Simulation summary

According to GGA-PBE, Hf3N7Ti4 (Immm) has a computed band gap of 0.00 eV.
According to r²SCAN, AlFeNi2 (P4/mmm) has a computed band gap of 0.00 eV.
According to HSE, Ge2STe (Cm) has a computed band gap of 0.86 eV.
According to PBE0@PBE, GeO4Sn (Pmn21) (under uniaxial strain of -1% in the [100] direction) has a computed band gap of 3.59 eV.
At the HSE06@PBE level, Janus SSeSn (P3m1) shows a computed band gap of 1.43 eV. Experiment gives SSeSn (alloy, P-3m1) a band gap of 1.59 eV (nanostructure, diffuse reflectance).
At the mBJ level, Na2H4NiSe2O10 (P-1) (+2% biaxial strain in the (100) plane) shows a computed band gap of 5.13 eV.
According to GW (G0W0 from PBE), B1 zinc oxide (under biaxial strain of -3% in the (110) plane, other dimensions fixed) has a computed band gap of 2.21 eV. As measured, unstrained ZnO (P63mc) has a band gap of 3.3 eV (298 K).
According to GGA-PBEsol, AlGaNP (Pmm2) has a computed band gap of 0.00 eV.
At the r²SCAN level, InAlN2 (P3m1) shows a computed band gap of 1.37 eV. Measurements on Al0.5In0.5N (alloy, wurtzite, P63mc) find an optical gap of 2.56 eV (film, sputtered on sapphire, degenerate n-type 10^20-10^21 cm-3, Burstein-Moss shifted).
At the PBE+D3(BJ) level, Ag2InGaSe4 (Ama2) shows a computed band gap of 0.00 eV. When AgGa0.5In0.5Se2 (alloy, I-42d) is measured, the band gap is 1.4 eV (optical transmission edge).
At the r²SCAN level, boron trichloride (P63/m) shows a computed band gap of 1.53 eV.
According to r²SCAN, AgAuPdSn (R-3m) (5 GPa) has a computed band gap of 0.00 eV.